* TiCo₂Ni (P4/mmm): r2SCAN meta-GGA (remark: doubtful) cell parameter a 3.541 Å, c lattice constant 3.688 Å
* ZrPd₂In, film with its surfaces parallel to the (110) planes, ~7 Å thick, outermost In replaced by Al: TASK WF 3.86 eV
* fluorite-type PtSn₂, (1 1 0)-oriented surface, 6.8 Å thick layer: r2SCAN+SOC surface energy per unit area 0.72 J/m²
* Ta5W2VC8 (Cm), neutral W vacancy (site 1 of 2), 48-atom cell, from the pure elements: SevenNet-l3i5 (machine-learned potential) formation energy 1.98 eV
* Heusler HfCu2Al (Fm-3m): HSE06 hybrid DFT DOS within ~0.4 eV of EF 0.250 states/eV per atom
* AgIn₁₂Bi₆ (R3̄), (101̄1)-oriented surface, 16.2 Å thick layer: DFT (PBEsol) DOS within ~0.2 eV of EF 0.460 states/eV per atom
* Ag₃Cu₄ (R3): r2SCAN meta-GGA cell parameter a 7.156 Å, c lattice constant 6.652 Å
* YScInN₃ (Pmmn): DFT (PBEsol) lowest ω_opt(Γ) (< 0 if imaginary) 85.39 1/cm
* Rh₂NiAl₃ (P4/mmm), neutral vacant Al site (8-fold site), 24-atom host supercell, chemical potentials taken from the elemental phases: PET-OMat-S (machine-learned potential) formation energy 2.31 eV
* Pd₆Al₅ (C2/m), Cu-for-Pd substitution (13-fold site), 1 out of 18: PET-OMat-S (machine-learned potential) ΔE_sub 1.15 eV
* BaSiO3 (P212121): MS0 calculated largest gap near EF 5.373 eV, calculated HOMO-LUMO energy gap ΔEHL 5.373 eV
* TlAu3O6 (C2/m), sheet, 1 layer: r2SCAN+rVV10 valence band maximum below the vacuum level 6.83 eV
* Ag3AuS2 (C2/c): HSE06 hybrid DFT calculated largest gap near EF 1.596 eV, calculated HOMO-LUMO energy gap ΔEHL 1.596 eV
* mitrofanovite Pt3Te4 (R-3m), (11-20) surface, 10.0 Å film: r2SCAN meta-GGA WF 4.87 eV
* Mg₂Sc₃Pd₄, film with its surfaces parallel to the (0001) planes, around 9 Å in thickness, indices relative to the ordered structure's axes, outermost Sc exchanged for Y: HSEsol WF 2.64 eV
* Y4ScAs5 (I4/m): r2SCAN+SOC DOS within ~0.4 eV of EF 0.091 states/eV per atom
* ScNbRuRh (F4̄3m), (1 1 0)-oriented surface, 13.4 Å thick layer: r2SCAN-L WF 4.16 eV
* Hf3Co2Cu2Au (Ama2): HSE06 hybrid DFT DOS within ~0.4 eV of EF 0.480 states/eV per atom
* heterogenite-3R (HCoO₂), (101̄0)-oriented surface, 8.2 Å thick layer: r2SCAN meta-GGA distance between the top and bottom atomic planes of the slab 8.079 Å, minimum distance between any two atoms 0.977 Å
* Ta2WMn (P4/mmm), (110) surface, 6.6 Å film: TASK DOS within ~0.2 eV of EF 0.694 states/eV per atom, spin polarization P close to the Fermi level -33.11 %, largest local spin magnetic moment μ_spin 3.412 μ_B
* KAuH₃ (I4/mmm): DD-RSH-CAM calculated largest gap near EF 2.732 eV, calculated HOMO-LUMO energy gap ΔEHL 2.732 eV
* MnCoNiSe₃ (P2₁/m): HSE06 hybrid DFT (remark: doubtful) calculated E_gap 0.00 eV
* InGa5P6 (Pmm2): r2SCAN meta-GGA calculated largest gap near EF 1.741 eV, calculated HOMO-LUMO energy gap ΔEHL 1.741 eV
* AgCu₃Zn₄ (P4/mmm), Cd-for-Cu substitution (site 3 of 3), 1 out of 12: r2SCAN+D3(BJ)-ATM (remark: doubtful: it includes the strain energy of another functional's geometry) ΔE_sub 0.83 eV
* Ti5V7 (P-3m1), (10-10) surface, 8.6 Å film: r2SCAN meta-GGA average distance from each atom to its closest neighbor 2.459 Å, distance between the top and bottom atomic planes of the slab 6.916 Å, minimum distance between any two atoms 1.928 Å
* ZrTiSe3Te (P3m1), Ga substituting for Ti, 1 in 4: DFT-LDA DOS within ~0.4 eV of EF 0.298 states/eV per atom
* Ru2AlSi (P4/mmm): PET-OMAD-S (machine-learned potential) (remark: without LO-TO splitting) ω_max(Γ) 388 1/cm
* CaFeCoC₂ (I4̄m2), Zr-for-Ca substitution, 1 out of 5: TM DOS within ~0.4 eV of EF 0.444 states/eV per atom
* Y3Rh4In7 (P-1), neutral Y-on-Rh antisite (9-fold site), 28-atom cell, from the pure elements: r2SCAN meta-GGA formation energy 1.95 eV
* Cu₂MnGeS₄ (Fmm2): optPBE-vdW DOS within ~0.4 eV of EF 0.151 states/eV per atom, spin polarization P close to the Fermi level 24.48 %, largest local spin magnetic moment μ_spin 4.051 μ_B; vs measured: Cu2MnGeS4 (Pmn21): ordered moment = 4.3 μB (for Mn, neutron diffraction)
* Pd₅InSb (P4/mmm), Zn-for-Pd substitution (12-fold site), 1 out of 20: r2SCAN meta-GGA ΔE_sub 0.52 eV
* Sc5CuSe6S2 (R3m): PET-MAD-S 1.6 (machine-learned potential) incompressibility 65 GPa